Compound; Symmetry; Case; Method; Remark; Average volume per atom [A^3/atom]; measured
hexagonal Hf-Cu-Ni-Al compound HfCuNiAl; P6_3mc, hexagonal; -; r²SCAN; -; 15; -
bcc SF6; Im-3m, cubic; -; LDA; -; 12; SF6 (C2/m): volume = 12.64 Å³/atom (diffraction)
triclinic Na2LiInBr2Cl4; P1, triclinic; -; r²SCAN; -; 27; -
Cs2ThAu2Te4; C2/m; -; r²SCAN; -; 39; -
monoclinic magnesium vanadium oxide (MgV2O6); C2/m, monoclinic; biaxial ε∥ = +0.8%, (001) plane; r²SCAN; doubtful: this method may have relaxed the cell to another structure than the given one; 13; unstrained MgV2O6 (C2/m): volume = 11.28 Å³/atom (diffraction)
Y3AuNiCuAl3; P-6; -; MS0; -; 19; -
tetragonal ordered Ga0.2Al0.8P; I-4m2, tetragonal; -; LDA; -; 20; -
rhombohedral SrAsH; R3m, rhombohedral; -; PBEsol; -; 21; -
rhombohedral strontium zirconium nitride (SrZrN2); R-3m, rhombohedral; -; HSE03; -; 14; -
TaNbVN3; Cm; -; r²SCAN; -; 10; -
Co4Ni2AlIn5; I4/mmm; -; MACE-MPA-0 (machine-learned potential); -; 15; -
cubic Laves phase ZrCo2; -; -; PBEsol; -; 13; volume = 13.89 Å³/atom (diffraction)
tetragonal Ba-Zr-Ag compound BaZrAg; P4/nmm, tetragonal; -; HSE06; -; 32; -
trigonal lithium titanium nitride (Li2TiN2); P-3m1, trigonal; ε_[1-100] = +2.4%, uniaxial; rev-vdW-DF2; -; 9; -
trigonal yttrium gallium silicide (YGa2Si2); P-3m1, trigonal; -; HSE06; -; 20; -
tetragonal V-W compound VW2; I4/mmm, tetragonal; -; LDA; -; 14; -